First-principles data

We ran PET-OMat-S (machine-learned potential) on MoSrO3 (space group #74) and found that its volume is 13 Å³/atom.
We ran r²SCAN on PbSiGe2 (space group #38) and found that its volume is 26 Å³/atom.
When Y3TaO7 (space group C2221) is calculated with PBEsol, the volume is 13 Å³/atom. Experiment gives Y3TaO7 (C2221) a volume of 13.17 Å³/atom (diffraction).
When Ni3Cu5 (space group Cmmm) is calculated with EAM (force field), the volume is 11 Å³/atom.
When SnIr2LaSb (space group #129) is calculated with MACE-MPA-0 (machine-learned potential), the volume is 22 Å³/atom.
We ran r²SCAN on Zn3CdSTe3 (space group #38) and found that its volume is 28 Å³/atom.
When Hf2Rh2Au (space group P4/mbm) is calculated with r²SCAN, the volume is 18 Å³/atom.
We ran PET-OMat-S (machine-learned potential) on Pt12NbTa3 (space group #42) and found that its volume is 16 Å³/atom.